When Tc5ZnGa3Si6 [C2, no. 5] is calculated with HSE06, the calculated band-gap energy is 1.1 eV.
As measured, SbO2 (cervantite, Pna21) has a density of 6.641 g/cm³ (calculated from X-ray cell). As measured, SbO2 (phase not stated) has a cohesive energy of 4.1853 eV per atom (0 K). We ran r2SCAN+rVV10 on SbO2 [Pnna] and found that its mass density is 6.54 g/cm^3, its formation energy ΔEcp relative to the most competing phases is 10 meV/atom and its atomization energy per atom is 4.39 eV atom⁻¹.
When CsAsSe2 [C2/m] is calculated with HSE06, the formation enthalpy is -0.7 eV atom⁻¹.
We ran r2SCAN+rVV10 with independent particles and r2SCAN+rVV10's gap, where absorption reaches 1 per μm on Ge2As2Te5 [P-3m1, no. 164] (remark: by direct transitions alone, 0.16 eV above the indirect gap) and found that its threshold energy hν for an absorption coefficient of 1 per micron is 0.43 eV.
We ran HSE06 on FeOCl-type ZrNI and found that its calculated minimum direct band gap is 2.16 eV.
When BaMg2CoH8 [Pmmm] is calculated with r2SCAN, the net spin moment is 0.0 μB per atom.
We ran phonons alone in PBEsol, at 300 K on KRuAs [P4/nmm, no. 129] and found that its electron mean free path at room temperature is 12.1 nm.
We ran r2SCAN+U on LiAg2CoF6 [Fm-3m, no. 225] (spin-paired calculation) and found that its mass density is 5.87 g/cm^3.
When MgHfF6 [R-3] is calculated with r2SCAN, the mass density is 4.37 g/cm^3, the formation energy ΔEcp relative to the most competing phases is -10 meV/atom and the atomization energy per atom is 5.66 eV atom⁻¹.
When CsLaCdTe3 [Cmcm, no. 63] is calculated with r2SCAN, the formation enthalpy is -1.4 eV atom⁻¹.
When LiMgInSn [P4mm, no. 99] is calculated with r2SCAN, the electron-phonon resistivity at 300 K is 8 uOhm cm.
When ZrI2 [Pmn21, no. 31] is calculated with r2SCAN+rVV10, the mass density is 5.94 g/cm^3, the formation energy ΔEcp relative to the most competing phases is -58 meV/atom and the atomization energy per atom is 4.01 eV atom⁻¹.
When YHfTaO6 [Pc] is calculated with HSE06, the calculated band-gap energy is 5.0 eV.
We ran PET-OMAD, Reuss's bound at 300 K (on a structure that the potential relaxed and DFT didn't) on SrPdAg [Imm2, no. 44] and found that its Reuss bulk modulus at room temperature from a machine-learning interatomic potential is 51 GPa.
We ran Boltzmann transport at a constant relaxation time (r2SCAN's bands fitted to HSE06's, with spin-orbit coupling) on Li3NbS4 [P-43m, no. 215] (temperature: 600, bands: hse06, doping: 21) and found that its thermoelectric power for 10²¹ electrons/cm³ at 600 K assuming a constant relaxation time is -170 μV/K, its m*_cond (n-type, n = 10²¹ cm⁻³, T = 600 K) is 2.61 m_e, its Nv*K* at 600 K for an electron density of 10²¹ cm⁻³ is 1.7, its peak thermoelectric power factor (PF) for electrons at 600 K with a constant relaxation time of 10 fs is 31.3 μW/(cm K²), its maximum n-type power factor along the best axis at 600 K (τ = 10 fs) is 31.3 μW/(cm K²) and its thermoelectric power factor (PF) anisotropy ratio, best/worst axis, with electron doping optimized for the best axis (T = 600 K) is 1.0.
When BaY2O4 [Pnma] is calculated with r2SCAN (remark: without LO-TO splitting), the highest optical phonon frequency at Γ is 574 cm^-1.
We ran r2SCAN on MgZr3Fe8 [R3m, no. 160] and found that its transport spin polarisation Pt is 47 %, its lowest plasma frequency ωp along any direction is 2.38 eV, its intraband plasma frequency maximised over crystal directions is 2.63 eV, its ρ × λ is 25.3 10⁻¹⁶ Ω m², its best-axis ρλ product is 23.8 10⁻¹⁶ Ω m² and its ρλ along the worst axis is 28.8 10⁻¹⁶ Ω m².
When AgVTeO5 [P21/c, no. 14] is calculated with r2SCAN (remark: without LO-TO splitting), the highest optical phonon frequency at Γ is 925 cm^-1.
We ran r2SCAN+rVV10 on Cs2SrI4 [I4/mmm, no. 139] and found that its total (electronic + ionic) dielectric constant is 11.
We ran r2SCAN on CsBr3 [Pnma, no. 62] and found that its TD-DFT reflectivity R at λ = 58.4 nm is 7.1 %, its TD-DFT reflectivity R at λ = 30.4 nm is 0.32 %, its absorption length at 58.4 nm (TDDFT) is 12.9 nm, its absorption length at 30.4 nm (TDDFT) is 117.2 nm and its ratio of the absorption depth at 30.4 nm to that at 58.4 nm is 9.1.
In experiments on Ni3Sb (Pmmn), the volume is 13.02 Å³/atom (diffraction). In experiments on Ni3Sb (δ, Pmmn), the formation enthalpy is -75.3 kJ/mol. We ran RPBE on β-Ni3Sb [Fm-3m, no. 225] (compare: mixture) and found that its volume V from the Hammer–Hansen–Nørskov functional (RPBE) is 13.42 A^3/atom and its RPBE formation energy is -0.075 eV atom⁻¹.
We ran rev-vdW-DF2 on CsNaTe [P4/nmm] and found that its formation enthalpy is -1.1 eV atom⁻¹.
When NaAlTe2 [Pna21, no. 33] is calculated with HSE06, the calculated minimum direct band gap is 3.07 eV and the calculated electronic band gap Eg with SOC included is 2.74 eV.
When NaGaTe2 [I4/mcm] is calculated with r2SCAN+rVV10, the mass density is 5.10 g/cm^3 and the atomization energy per atom is 3.00 eV atom⁻¹.
Experiment gives HfS2 (P-3m1) a refractive index of 2.49. We ran r2SCAN, of the electrons alone, at long wavelengths on HfS2 [P42/mnm, no. 136] and found that its birefringence Δn is 0.233 and its refraction index is 3.066.
When ZnSnS3 [R3m] is calculated with r2SCAN+rVV10, the volume is 22 A^3/atom.
In experiments on H2MoO4 (phase not stated), the density is 3.112 g/cm³. When MoO3·H2O [Cc, no. 9] is calculated with r2SCAN+rVV10, the mass density is 3.58 g/cm^3, the formation energy ΔEcp relative to the most competing phases is 23 meV/atom and the atomization energy per atom is 4.79 eV atom⁻¹.
When Li2Ba2CeO5 [C2/m, no. 12] is calculated with DD-r2SCANH with spin-orbit coupling, the calculated band-gap energy is 4.9 eV.
We ran r2SCAN on BaTl6 [R-3m, no. 166] and found that its solar absorptance αs (flat surface) is 23 %, its localized surface plasmon resonance quality factor −ε1/ε2 at 633 nm is 1.30, its optical reflectance for 633 nm light is 76 %, its T_vis (daylight, 10 nm thick film) is 31 % and its 633 nm reflectivity contrast between light polarizations is 5 points.
We ran PBEsol on RbNaNb2O6 [P4mm] and found that its formation enthalpy is -2.5 eV atom⁻¹.
We ran r2SCAN on CaNiPN [P4/nmm, no. 129] and found that its formation enthalpy is -1.1 eV atom⁻¹.
We ran r2SCAN on Ni2Zn3 [P4132, no. 213] and found that its formation enthalpy is -0.2 eV atom⁻¹.